Computed values

r²SCAN gives Ni2Pd4Ge2Si (space group Pm, No. 6) (remark: doubtful: it includes the strain energy of another functional's geometry) a formation energy from the elements of -0.47 eV per atom.
GGA-PBEsol predicts that MgTaNbO6 (space group P-421m) (-1.5% biaxial strain in the (100) plane) has a volume of 11.2 Å³ per atom.
GGA-PBE gives a sheet of PbSnCl4 (+2% uniaxial strain along a shortest lattice vector) a CBM depth below vacuum of 4.37 eV.
PBE0@PBE gives a freestanding sheet of GeSb2Te4 an ionization energy of 5.23 eV.
GGA-PBE predicts that SrGe6N8 (space group Imm2, No. 44) has a mh* (harmonic average over directions) of 1.317 m₀.
GGA-PBE gives AgPb3 (space group Pm-3m, No. 221) a volume of 28.5 Å³ per atom.
LDA gives Al3P2As (space group P3m1) a formation energy from the elements of -0.56 eV per atom.
vdW-DF-cx predicts that WVO4 (space group P21/c) (spins ferromagnetic) has a calculated band-gap energy of 0.00 eV.
PET-OMat-S (machine-learned potential) gives In2AlN3 (space group P3m1) a C44 of 55.24 GPa, a Hill-averaged Poisson ratio of 0.292, a HV (empirical estimate) of 9.939 GPa, a longitudinal wave speed cL in a polycrystal of 6.203 km s⁻¹, a speed of sound (shear waves, polycrystal) of 3.363 km s⁻¹ and a ΘD (elastic) of 461.4 K.
vdW-DF-cx gives fluorite MgF2 (-1% [110] uniaxial strain) (remark: without LO-TO splitting) a highest-frequency Γ mode without LO–TO splitting of 405 1/cm. In the lab, unstrained MgF2 (P42/mnm) shows a highest zone-centre phonon of 515 cm⁻¹ (polarized Raman scattering at room temperature).
WC gives Fe2O3 (space group R-3c, No. 167) ((0001) biaxial strain, ε = -4.5%) a calculated band-gap energy of 0.00 eV. When unstrained Fe2O3 (hematite, R-3c) is measured, the band gap is 2.2 eV (direct).
PET-OMat-S (machine-learned potential) gives Ti3Mo3Al2C4 (space group P-3m1, No. 164) a volume of 12.6 Å³ per atom.
GGA-PBEsol gives HfTi3Si4 (space group Pmmm) (+0.5% biaxial strain in the (010) plane) an a of 3.679 Å, a cell parameter along the b axis of 4.242 Å, a c lattice constant of 7.646 Å, a density ρ of 6.045 g/cm³, an average nearest-neighbor distance of 2.634 Å and a shortest Hf nearest-neighbour distance of 2.702 Å.
RPBE gives RhCo4Ag (space group P-6, No. 174) ((10-10) biaxial strain, ε = +3%) a volume of 13.7 Å³ per atom.
PET-OMat-S (machine-learned potential) gives L12 PdPt3 a Hill shear modulus of 41.69 GPa, an E_VRH of 117.8 GPa, a C11 of 251.8 GPa, a C12 of 211.1 GPa, a C44 of 67.03 GPa and a Hill-averaged Poisson ratio of 0.413.
GGA-PBEsol predicts that AgFeF4 (space group Cmmm) (remark: doubtful) has an electron effective mass m* of 5.35 m₀.
r²SCAN gives Rb3TaNb2O9 (space group Cm, No. 8) a volume of 13.7 Å³ per atom.
GGA-PBEsol gives CdSn3O4 (space group Pm-3m, No. 221) (in the CdNi3O4 lattice) (remark: doubtful) a density of electronic states g(E) within roughly 0.2 eV on either side of the Fermi level of 0.150 states/eV per atom.
r²SCAN predicts that HfZr2N3 (space group Cm, No. 8) (-1.2% [001] uniaxial strain) has a longest N bond length in the first coordination shell of 2.312 Å and a strain averaged over the two transverse directions of 0.357 %.
GGA-PBE gives CuZnS2 (space group P-4m2, No. 115) a volume of 19.0 Å³ per atom.
HSE predicts that MgLaScO4 (space group I4mm, No. 107) (under 8 GPa) has a calculated smallest direct gap of 4.464 eV.
GGA-PBE gives Zr4CN3 (space group Pm-3m) a volume of 12.3 Å³ per atom.
PET-OMat-S (machine-learned potential) gives NbW3 (space group Pm-3m, No. 221) (remark: without LO-TO splitting) a highest-frequency Γ mode without LO–TO splitting of 228 1/cm.
PW91 gives simple cubic Sn a volume of 29.4 Å³ per atom. In the lab, Sn (I41/amd) shows a volume of 27.06 Å³/atom (298 K, diffraction).
GGA-PBEsol predicts that MnFePdNi (space group P4mm, No. 99) (strained +2.25% in shear between [100] and [001]) has a density of electronic states g(E) within roughly 0.2 eV on either side of the Fermi level of 0.730 states/eV per atom, a mean Fermi velocity ⟨vF⟩ of 3.433 10⁵ m/s, a spin polarization near EF of -50.24 %, a largest local magnetic moment (spin contribution) of 3.452 μB, an E_strained − E_unstrained of 2.129 meV/atom and a τ of 2.428 GPa.
GGA-PBEsol gives a freestanding sheet of VHfS2Se2 (in-plane εxx = εyy = +0.5%) a density of electronic states g(E) within roughly 0.2 eV on either side of the Fermi level of 0.524 states/eV per atom, a spin polarization near EF of 84.56 % and a largest local magnetic moment (spin contribution) of 1.105 μB.
GGA-PBE gives Ga5P3As2 (space group R3m, No. 160) (remark: doubtful: it includes the strain energy of another functional's geometry) a formation energy from the elements of -0.37 eV per atom.
PBE+D3(BJ) predicts that BiSbS3 (space group R3m, No. 160) has an a of 3.944 Å, a c lattice constant of 27.25 Å, a density ρ of 5.794 g/cm³, an average nearest-neighbor distance of 2.734 Å, a shortest S nearest-neighbour distance of 2.672 Å and a longest S bond length in the first coordination shell of 2.951 Å.
HSE06@PBE predicts that Ca2AlTaO6 (space group I4/m, No. 87) (-2% [100] uniaxial strain) has a calculated smallest direct gap of 5.976 eV.
GGA-PBE gives PtCoNi6 (space group R-3m, No. 166) a density of electronic states g(E) within roughly 0.2 eV on either side of the Fermi level of 1.478 states/eV per atom, a spin polarization near EF of -61.40 % and a largest local magnetic moment (spin contribution) of 1.925 μB.
r²SCAN gives Sn2Si (space group Imma, No. 74) (+1% strain along the [010] axis, no transverse cell relaxation) a density of electronic states g(E) within roughly 0.2 eV on either side of the Fermi level of 0.057 states/eV per atom, an E_strained − E_unstrained of 0.977 meV/atom and a uniaxial tensile stress (negative in compression) of 1.055 GPa.
MACE-MPA-0+D3(BJ) (machine-learned potential) predicts that SnSi2C3 (space group I-4m2, No. 119) ((001) biaxial strain, ε = +1.2%) has a volume of 12.1 Å³ per atom.